Computed values

crystal	space group	case	functional	volume [Å^3/atom]	expt.
ScHf2Pt3	P4/mmm, No. 123	-	LDA	17.2	-
ScIn2AlN4	R-3m, No. 166	at 4 GPa	PBEsol	11.0	-
pyrite iridium dioxide	-	-	r2SCAN+rVV10	9.8	IrO2 (P42/mnm): volume = 10.68 Å³/atom (diffraction)
GaAlTe3	R3c, No. 161	-	MS-PBEl	27.4	-